DFT results

Ru3WCu2Ti2 (P4mm, no. 99) by SevenNet-0 (machine-learned potential) (remark: without LO-TO splitting) → highest zone-center phonon 257 cm-1
SnIn2Pd4Ca (R-3m, no. 166) by DFT (PBEsol) (remark: without LO-TO splitting) → highest zone-center phonon 223 cm-1
Sn6V2Nb (C222, no. 21) by PET-OMat-S (machine-learned potential) (remark: without LO-TO splitting) → highest zone-center phonon 204 cm-1
C14H9I (Pnma, no. 62), at 3 GPa by PET-OMAD-S+D3(BJ) (machine-learned potential) (remark: doubtful: it relaxed to a cell whose proportions differ from the given one's by over 8%; without LO-TO splitting) → highest zone-center phonon 3112 cm-1
InCu3SrSe4 (Ama2, no. 40) by SevenNet-l3i5 (machine-learned potential) (remark: without LO-TO splitting) → highest zone-center phonon 217 cm-1
V6O (P-31m, no. 162) by PET-OMat-S (machine-learned potential) (remark: without LO-TO splitting) → highest zone-center phonon 416 cm-1
K2TlPO4 (Imm2) by MACE-MPA-0 (machine-learned potential) (remark: without LO-TO splitting) → highest zone-center phonon 949 cm-1
MnRhPtNi (Pmmm) by SevenNet-0 (machine-learned potential) (remark: without LO-TO splitting) → highest zone-center phonon 212 cm-1
AlCaGe (P-6m2, no. 187) by DFT (r2SCAN) (remark: without LO-TO splitting) → highest zone-center phonon 381 cm-1
C51H33Cl3O4S4 (P1, no. 1) by rVV10 (remark: without LO-TO splitting) → highest zone-center phonon 3135 cm-1
ZnCdSe2 (P3m1, no. 156), -3.6% (0001) biaxial strain by PET-OMat-S+D3(BJ) (machine-learned potential) (remark: without LO-TO splitting) → highest zone-center phonon 221 cm-1
Sn3ZrSSe7 (P3m1, no. 156) by SevenNet-l3i5+D3(BJ) (machine-learned potential) (remark: without LO-TO splitting) → highest zone-center phonon 293 cm-1
Al3BP3Sb (Amm2, no. 38) by MACE-MPA-0 (machine-learned potential) (remark: without LO-TO splitting) → highest zone-center phonon 459 cm-1
Ag5Mn (Cmmm, no. 65) by MACE-MPA-0 (machine-learned potential) (remark: without LO-TO splitting) → highest zone-center phonon 162 cm-1
Au5AgP (P4/mmm, no. 123) by PET-OMat-S (machine-learned potential) (remark: without LO-TO splitting) → highest zone-center phonon 177 cm-1
SnZn8 (I4/mmm, no. 139) by DFT (PBEsol) (remark: without LO-TO splitting) → highest zone-center phonon 169 cm-1
PbCdAu6 (Pmm2, no. 25) by DFT (r2SCAN) (remark: without LO-TO splitting) → highest zone-center phonon 142 cm-1
V6TaZr (Amm2, no. 38) by MACE-MPA-0 (machine-learned potential) (remark: without LO-TO splitting) → highest zone-center phonon 196 cm-1
Co3NiAl2 (Cm) by MACE-MPA-0 (machine-learned potential) (remark: without LO-TO splitting) → highest zone-center phonon 335 cm-1
Ni3N2 (R-3c, no. 167) by hybrid DFT (HSE06) (remark: doubtful: it relaxed to a cell whose proportions differ from the given one's by over 8%; without LO-TO splitting) → highest zone-center phonon 606 cm-1
Sc2GeS4 (C2/m, no. 12) by MACE-MPA-0 (machine-learned potential) (remark: without LO-TO splitting) → highest zone-center phonon 313 cm-1
C34H28N4 (C2/m, no. 12), at 1.5 GPa by HSE06+D3(BJ) (remark: without LO-TO splitting) → highest zone-center phonon 3273 cm-1
BiLaCa2O6 (R-3, no. 148) by DFT (PBEsol) (remark: without LO-TO splitting) → highest zone-center phonon 604 cm-1
Hf2NbNi4Ge4 (Immm) by MACE-MPA-0 (machine-learned potential) (remark: without LO-TO splitting) → highest zone-center phonon 282 cm-1
PbRhHfLi (F-43m, no. 216) by DFT (PBEsol) (remark: without LO-TO splitting) → highest zone-center phonon 371 cm-1
C21H12OTe2 (P2/c, no. 13) by rVV10 (remark: doubtful: the cells may differ in a second way, such as a distortion that only some of them made, so their differences needn't come from the stated change; without LO-TO splitting) → highest zone-center phonon 3114 cm-1
ZrB12 (Fm-3m) by DFT (PBEsol) (remark: without LO-TO splitting) → highest zone-center phonon 1101 cm-1 [measured: highest zone-centre phonon = 1090 cm⁻¹ (single crystal, polarised Raman scattering)]
HfW2Sn (P21/m) by PET-OMat-S (machine-learned potential) (remark: without LO-TO splitting) → highest zone-center phonon 222 cm-1
Ti4PtAl5 (P4/mmm) by PET-OMat-S (machine-learned potential) (remark: without LO-TO splitting) → highest zone-center phonon 318 cm-1
Ti6RuGa2 (P-62m) by MACE-MPA-0 (machine-learned potential) (remark: without LO-TO splitting) → highest zone-center phonon 225 cm-1
NiAuAgIn (F-43m) by MACE-MPA-0 (machine-learned potential) (remark: without LO-TO splitting) → highest zone-center phonon 153 cm-1
Ti2CoTe4 (C2/m, no. 12) by PET-OMat-S (machine-learned potential) (remark: without LO-TO splitting) → highest zone-center phonon 250 cm-1